Q: What does CHGNet 0.3.0 (machine-learned potential) give for PtPdNi2Si4 (space group Pm, No. 6) (+2% biaxial strain in the (100) plane, other dimensions held)?
A: The E_strained − E_unstrained is 7.261 meV atom⁻¹ and the ⟨σ_∥⟩ (tension positive) is 4.233 GPa.

Q: What does DFT-PBEsol give for Ca3NSb (space group Pm-3m) (on the lattice of Ca3NBi)?
A: The B_0 is 56 GPa.

Q: What does DFT-PBEsol give for Li2CdSn (space group Fm-3m, No. 225)?
A: The calculated density is 5.624 g/cc, the avg. NN distance r_NN is 2.864 Å, the cell length a is 6.614 Å and the average Sn-site bond length (8 nearest neighbors) is 2.864 Å.

Task: estimate the DFT-PBEsol result for GePb5C5Sn (space group Cm).
Answer: shortest Ge nearest-neighbour distance 2.536 Å and longest center-to-vertex distance in the Ge coordination polyhedron 2.613 Å

Q: What does DFT-PBEsol give for TiSiO4 (space group Cmmm, No. 65) (remark: doubtful)?
A: The total (electronic + ionic) dielectric constant is 103.3.
Experimentally, Ti0.5Si0.5O2 (alloy) has a static permittivity of 23 (sol-gel film calcined at 600 C, 0.5 kHz to 13 MHz, approximate).

Task: estimate the revTPSS result for Ti3Co3Ge2Si (space group P-6, No. 174).
Answer: density of electronic states g(E) within roughly 0.2 eV on either side of the Fermi level 0.751 states/eV per atom

Q: What does HSE03 give for a 2D slab of W2MoS6 (+4.8% uniaxial strain along a shortest lattice vector)?
A: The theoretical electronic band gap is 1.91 eV.

Q: What does DFT-PBEsol give for TaNbO5 (space group I4mm, No. 107)?
A: The theoretical electronic band gap is 1.24 eV.

Task: estimate the DFT-PBEsol result for CoNi4Si10 (space group C2/m, No. 12).
Answer: cell length a 12.59 Å, length of lattice vector b 3.802 Å, length of lattice vector c 9.275 Å, calculated density 4.953 g/cc, avg. NN distance r_NN 2.308 Å and cell angle beta (conventional cell) 119.8 °

Q: What does DFT (LDA) give for NbRuCoAl (space group P4mm, No. 99) (-2.4% biaxial strain in the (001) plane, other dimensions held)?
A: The density of electronic states g(E) within roughly 0.2 eV on either side of the Fermi level is 0.758 states/eV per atom and the mean Fermi velocity ⟨v_F⟩ is 2.888 10⁵ m/s.

Task: estimate the MACE-MPA-0 (machine-learned potential) result for FeCoPdNi (space group Pmmm, No. 47).
Answer: V/N 12.5 Å³/atom

Q: What does PET-OMat-S (machine-learned potential) give for AuAg3 (space group Cmmm, No. 65) (-1.5% uniaxial strain along [001])?
A: The V/N is 17.8 Å³/atom.

Task: estimate the DFT-HSE06 result for TaCl5 (space group P21/c, No. 14).
Answer: theoretical E_g (direct) 3.956 eV

Q: What does DFT-PBE give for hcp Sc (space group P63/mmc) (at 1.5 GPa) (remark: without LO-TO splitting)?
A: The maximum zone-center phonon frequency (no LO-TO splitting) is 237 cm-1.
In the lab, Sc (P63/mmc) at ambient pressure shows a highest zone-centre phonon of 230.5 cm⁻¹ (inelastic neutron scattering).

Q: What does DFT-PBE give for HfSiC2 (space group P63mc, No. 186)?
A: The calculated density is 7.169 g/cc, the avg. NN distance r_NN is 1.981 Å, the cell length a is 3.317 Å, the length of lattice vector c is 11.21 Å and the average Hf-site bond length (4 nearest neighbors) is 2.143 Å.

Task: estimate the Stillinger-Weber (force field) result for a 2D slab of ordered W0.5Mo0.5S2 (+1% biaxial strain in its plane).
Answer: E_strained − E_unstrained 2.496 meV atom⁻¹ and average in-plane stress σ_2D (+ tensile, − compressive) 1.382 N/m

Task: estimate the PBEsol+D3(BJ) result for a sheet of BN.
Answer: ionization potential 6.01 eV

Task: estimate the SevenNet-0 (machine-learned potential) result for AgAu2In (space group F-43m, No. 216) (remark: without LO-TO splitting).
Answer: maximum zone-center phonon frequency (no LO-TO splitting) 106 cm-1

Q: What does DFT-r2SCAN give for CuBi (space group P63/mmc, No. 194)?
A: The V/N is 21.3 Å³/atom.

Q: What does DFT-HSE06 give for alpha-Sr2VO4 (space group I4/mmm, No. 139)?
A: The maximum atom-resolved spin moment is 0.809 Bohr magnetons.

Task: estimate the PBE0 result for ordered Sn0.5Si0.5O2 (space group Cmmm, No. 65).
Answer: theoretical E_g (direct) 4.343 eV

Q: What does DFT-PBEsol give for WCrN (space group P4/nmm, No. 129)?
A: The V/N is 10.4 Å³/atom.

Q: What does PET-OMAD-S (machine-learned potential) give for Rb2TiCl4Br2 (space group Imm2, No. 44)?
A: The Voigt–Reuss–Hill shear modulus is 7.05 GPa, the E_VRH is 17.93 GPa, the Poisson's ratio (Hill) is 0.272, the isotropic aggregate V_P is 2.590 km/s, the aggregate shear-wave velocity V_S is 1.450 km/s and the Θ_D (elastic) is 157.1 K.

Task: estimate the PBE+U result for Rb2CuNi3F12 (space group R-3m).
Answer: ΔH_f -2.33 eV per atom